Calculated properties

| Compound | Space group | System | Functional | Remark | Result | measured |
|---|---|---|---|---|---|---|
| ordered CdS₀.₅Se₀.₅ | #115 | manganese dopant on a cadmium site, Mn doping level: 25% | LAK | - | calculated widest gap near the Fermi level 1.395 eV; calculated gap between filled and empty levels 1.395 eV | - |
| MgZn₂O₃ | #156 | neutral vacant oxygen site (site 6 of 6), 48-atom supercell | PBE+D3 | - | calculated widest gap near the Fermi level 0.775 eV; calculated gap between filled and empty levels 0.775 eV | MgZn2O3 (alloy, P63mc): band gap 3.99 eV (film, optical transmission) |
| InSn | #12 | (010) slab, 11.5 Å thick | DFT (PBE) | - | calculated band gap 0.00 eV | bulk InSn (phase not stated): band gap 0 eV (a metal, no gap) |
| froodite (Bi₂Pd) | - | (010) slab, 4.3 Å thick | DFT (r2SCAN) | - | density of states within about 0.2 eV of the Fermi level 0.533 states/eV per atom | - |
| 15R-ZnS | - | (112̄0) slab, 7.7 Å thick | DFT (PBEsol) | - | electron affinity 3.70 eV | ZnS (zincblende, F-43m): electron affinity 3.9 eV |
| CoNiPt₆Si₈ | #8 | - | DFT (r2SCAN) | - | density 11.04 g/cm³; mean distance to the nearest neighbour 2.359 Å; lattice constant a 10.91 Å; lattice constant b 7.045 Å; lattice constant c 8.028 Å; β of the conventional cell 132.5 ° | - |
| CsRbIn₂Te₄ | #5 | phosphorus dopant on a tellurium site (site 2 of 2), site fraction 1/16 | DFT (PBE) | doubtful: it includes the strain energy of another functional's geometry | substitution energy 1.92 eV | - |
| InGaAl₂Sb₄ | #160 | (112̄0) slab, 4.4 Å thick | DFT (PBE) | doubtful: it includes the strain energy of another functional's geometry | surface energy 0.36 J/m² | - |